Computed values

compound	space group	system	theory	remark	result	measured
monoclinic ordered In0.5Al0.5Se	Cc, monoclinic	-	PET-OMAD-S (machine-learned potential)	-	bulk modulus 24 GPa	-
cubic CoMnRhTi	F-43m, cubic	-	PBEsol	-	volume 13.1 Å³/atom	-
orthorhombic MoPd2	Cmcm, orthorhombic	(100) surface, 16.4 Å film	r2SCAN+SOC	-	work function 4.97 eV	-
rhombohedral ordered Sn0.25Ge0.75	R3m, rhombohedral	V_Ge (q = 0) center (site 4 of 6), 32-atom cell, Ge-rich	LDA	doubtful: it includes the strain energy of another functional's geometry	formation energy 2.42 eV	-
CaMgSn6	P4/mmm	Ta substituting for Ca, 1 in 4	HSE06	-	substitution energy 2.81 eV	-
hexagonal O3W	P6/mmm, hexagonal	Ti_W center, 11.1% Ti	N12	-	net spin moment of the cell 0.000 μB; largest spin moment on one atom 0.000 μB	-
monoclinic CuNb10Rh	C2/m, monoclinic	-	r2SCAN	-	density of states within about 0.4 eV of the Fermi level 0.926 states/eV per atom; shear modulus (Hill average) 54.37 GPa; Young's modulus (Hill average) 148.5 GPa; Poisson's ratio (Hill average) 0.366; longitudinal speed of sound in a polycrystal 5.384 km/s; transverse speed of sound in a polycrystal 2.478 km/s	-
tetragonal As5AuSr8	I-4, tetragonal	V_As (q = 0) center (site 2 of 2), 28-atom cell	r2SCAN	-	net spin moment of the cell 1 μB; largest spin moment on one atom 0.106 μB	-
rhombohedral AuCNb2	R3m, rhombohedral	-	PBEsol	-	elastic constant C13 166.5 GPa; elastic constant C33 333.4 GPa; elastic constant C44 61.16 GPa; Poisson's ratio (Hill average) 0.345; longitudinal speed of sound in a polycrystal 5.224 km/s; transverse speed of sound in a polycrystal 2.539 km/s	-
monoclinic AgAuO4Pd2	P2/m, monoclinic	N_O center (3-fold site), 1 in 12	SevenNet-0 (machine-learned potential)	-	substitution energy 2.73 eV	-
monoclinic ordered Sn0.375Ge0.5625Si0.0625	Cm, monoclinic	V_Sn (q = 0) center (site 1 of 6), 32-atom cell	r2SCAN	doubtful: a label or description may not fit the structure that was computed	mean outward shift of the defect site's first shell of neighbours -0.653 Å	-
Ge2Si2C	Cm	(010) surface, 7.2 Å film	PBEsol	-	surface energy 1.31 J/m2	-
monoclinic As5Ga6InP2	Cm, monoclinic	Ga_P (q = 0) center (next to 2 Ga and 2 In), 28-atom cell, from the pure elements	HSE06	doubtful: it includes the strain energy of another functional's geometry	formation energy 2.74 eV	-
CaIrO3-type GeMgO3	-	-	PBEsol	-	volume 9.2 Å³/atom	GeMgO3 (C2/c): volume 10.88 Å³/atom (293 K, diffraction)
tetragonal Br4InK3	I4/mmm, tetragonal	(100) surface, 9.8 Å film	HSE03	-	electron affinity 1.77 eV	-
AuInSn	F-43m	-	LDA	-	bulk modulus 85 GPa	-
tetragonal SnW8	I4/mmm, tetragonal	-	r2SCAN	-	density of states within about 0.4 eV of the Fermi level 0.364 states/eV per atom	-
orthorhombic Ag2GeHgS2Te2	Fmm2, orthorhombic	-	HSE06	doubtful	computed smallest direct gap 0.476 eV	-
monoclinic CoPS	P2_1/c, monoclinic	(010) surface, 13.4 Å film	LDA	-	work function 5.01 eV	-
tetragonal AlIn2Sc5	I4/mmm, tetragonal	(100) surface, 6.7 Å film	HSE06	-	work function 3.40 eV	-
hexagonal CuIn3La3Pd2	P-62m, hexagonal	-	HSE06	-	density of states within about 0.2 eV of the Fermi level 0.528 states/eV per atom	-
rhombohedral Ru4ScZr3	R-3m, rhombohedral	(10-10) surface, 3.9 Å film	PBEsol	-	surface energy 2.51 J/m2	-
tetragonal GeMgTa	P4/nmm, tetragonal	-	HSE06	-	density of states within about 0.2 eV of the Fermi level 0.305 states/eV per atom	-
trigonal PdPtSb2	P-3m1, trigonal	-	PBEsol	-	density of states within about 0.2 eV of the Fermi level 0.507 states/eV per atom; mean Fermi velocity 6.954 10⁵ m/s	-